Benchmark for NaBeB3O6 (Pna21)

### Volume
| source | value | notes |
|---|---|---|
| r2SCAN | 10.77 Å³/atom | calculated |
| experiment | 10.85 Å³/atom | 293 K, diffraction |